Task: estimate the PBEsol+SOC result for cubic molybdenum iridium germanide MoIrGe (F-43m).
Answer: density of states within about 0.2 eV of the Fermi energy 0.789 states/eV per atom and Fermi velocity averaged over the Fermi surface 3.453 10⁵ m/s

Task: estimate the r²SCAN+SOC result for orthorhombic Au-Pd-Sn compound AuPdSn (Pmn21) (lattice fixed to that of AuInSn).
Answer: density of states within about 0.4 eV of the Fermi energy 0.478 states/eV per atom

Q: What does DFT-HSE06 give for TaNbGe2Si2 (Amm2)?
A: The calculated band gap E_g is 0.00 eV.

Task: estimate the DFT-r2SCAN result for monoclinic Rh4As4Te3S (Cm) (lattice fixed to that of Rh4As4Se3S).
Answer: frequency of the lowest Γ-point optical mode (negative values denote imaginary frequencies) 112.8 cm^-1

Q: What does DFT-r2SCAN give for rhombohedral calcium lanthanum tantalum oxide Ca2LaTaO6 (R-3) (pressure: 10 GPa) (remark: without LO-TO splitting)?
A: The top zone-centre optical mode is 818 cm^-1.

Q: What does DFT-HSE06 give for rhombohedral strontium gold hydride SrAuH3 (R3m)?
A: The ΔH_f is -0.34 eV atom⁻¹.

Task: estimate the DFT-r2SCAN result for rhombohedral lithium hydride (R3m) ((0001) plane strained biaxially by -4.5%, remaining dimensions unchanged) (remark: without LO-TO splitting).
Answer: top zone-centre optical mode 1223 cm^-1
In experiments on unstrained LiH (Fm-3m), the highest zone-centre phonon is 590.4 cm⁻¹ (zone-centre TO phonon).

Q: What does DFT-r2SCAN give for cubic potassium tantalate (Pm-3m) (starting from the Pm-3m structure) (remark: without LO-TO splitting)?
A: The top zone-centre optical mode is 531 cm^-1.
As measured, KTaO3 (Pm-3m) has a highest zone-centre phonon of 838 cm⁻¹ (cubic perovskite, 295 K, infrared reflectance).

Task: estimate the SevenNet-0 (machine-learned potential) result for La3CuO6 (P2/m).
Answer: VRH shear modulus G 40.36 GPa, isotropic Young's modulus in the Voigt–Reuss–Hill (VRH) scheme 107.7 GPa, polycrystalline Poisson's ratio ν (Hill average) 0.334, longitudinal sound velocity v_l (polycrystalline) 5.047 km s⁻¹, shear sound speed (polycrystalline) 2.521 km s⁻¹ and elastic Debye temperature θ_D 340.9 K

Q: What does MS0 give for KLi2Sb (R3m)?
A: The ΔH_f is -0.59 eV atom⁻¹.

Q: What does DFT-r2SCAN give for trigonal zirconium titanium nitride ZrTi5N6 (P-3m1)?
A: The mean atomic volume is 9.9 Å³/atom.

Q: What does DFT-HSE06 give for CsSnCl2Br (Cm) (remark: without LO-TO splitting)?
A: The top zone-centre optical mode is 176 cm^-1.

Q: What does DFT-r2SCAN give for Cs2O (P42/mnm)?
A: The mean atomic volume is 35.6 Å³/atom.
In experiments on Cs2O (R-3m), the volume is 33.10 Å³/atom (diffraction).

Task: estimate the LAK result for orthorhombic PbSnGeSi (I212121).
Answer: calculated band gap E_g 0.00 eV

Q: What does DFT-r2SCAN give for rhombohedral vanadium indium oxide VInO2 (R-3m) (remark: doubtful: the cells may be in different spin or electronic states, so their differences needn't come from the stated change)?
A: The ΔH_f is -1.99 eV atom⁻¹.

Q: What does r²SCAN+SOC give for B5Bi2As2Sb (R3m) (+1% biaxial strain in the (0001) plane)?
A: The mean atomic volume is 17.6 Å³/atom.

Task: estimate the DFT-PBEsol result for tetragonal rubidium magnesium silver telluride RbMgAgTe2 (I-4m2) (-0.5% strain applied along the [001] axis).
Answer: mean atomic volume 30.7 Å³/atom

Task: estimate the DFT-PBEsol result for tetragonal barium lutetium silver oxide Ba2LuAgO4 (P4/mmm) (remark: without LO-TO splitting).
Answer: top zone-centre optical mode 639 cm^-1

Task: estimate the GFN1-xTB (tight binding) result for rhombohedral In4PAs2Sb (R3m).
Answer: mean atomic volume 29.2 Å³/atom

Q: What does DFT-PBEsol give for cubic Pt-Pd-Ag compound PtPd6Ag (Fm-3m)?
A: The density of states within about 0.2 eV of the Fermi energy is 1.501 states/eV per atom, the VRH shear modulus G is 59.92 GPa, the isotropic Young's modulus in the Voigt–Reuss–Hill (VRH) scheme is 163.7 GPa, the elastic constant C11 is 249.8 GPa, the elastic constant C12 is 180.7 GPa and the elastic constant C44 is 86.68 GPa.

Task: estimate the evGW0@r²SCAN result for tetragonal Na2HOCl (P4mm).
Answer: calculated smallest direct gap 7.784 eV

Task: estimate the r²SCAN+rVV10 result for monoclinic Ga2InTe2Se (Cm) ((001) plane strained biaxially by -1.5%).
Answer: strain energy per atom 2.353 meV atom⁻¹ and average in-plane stress (tensile positive) -0.807 GPa

Task: estimate the DFT-r2SCAN result for MgZn4SeTe4 (Imm2).
Answer: static dielectric constant 9.7

Task: estimate the DFT-HSE06 result for monoclinic In4Sb3P (Cm) (+1% strain applied along the [001] axis).
Answer: calculated band gap E_g 0.00 eV

Task: estimate the DFT-r2SCAN result for cubic lithium hexafluorotantalate (Fm-3m).
Answer: calculated smallest direct gap 6.797 eV

Task: estimate the PET-OMat-S (machine-learned potential) result for tetragonal platinum tin antimonide Pt5SnSb (P4/mmm).
Answer: ΔH_f -0.33 eV atom⁻¹

Task: estimate the DFT-PBEsol result for MgZn2Se3 (P-4m2).
Answer: bulk modulus B 58 GPa

Task: estimate the DFT-PBEsol result for rhombohedral magnesium indium aluminum oxide Mg2In3AlO8 (R-3m).
Answer: ΔH_f -2.16 eV atom⁻¹

Task: estimate the DFT-PBEsol result for MgPb2SSe2 (P-3m1).
Answer: ΔH_f -0.76 eV atom⁻¹

Q: What does DFT-PBEsol give for triclinic AgCuPbGeS3Se (P1)?
A: The theoretical density is 5.916 g/cc, the mean nearest-neighbour (NN) spacing is 2.343 Å, the unit cell dimension a is 6.112 Å, the b-axis length is 6.126 Å, the cell length c is 6.149 Å and the ⟨d⟩ from the Pb site to its 8 NNs is 3.166 Å.

Q: What does vdW-DF-cx give for Hf6PtAl2 (P-62m) (-3% biaxial strain in the (11-20) plane)?
A: The mean atomic volume is 19.2 Å³/atom.

Q: What does DFT-r2SCAN give for tetragonal Ag-Ir compound AgIr7 (P4/mmm)?
A: The theoretical density is 20.70 g/cc, the mean nearest-neighbour (NN) spacing is 2.691 Å, the unit cell dimension a is 2.724 Å, the cell length c is 15.71 Å and the ⟨d⟩ from the Ir site to its 12 NNs is 2.729 Å.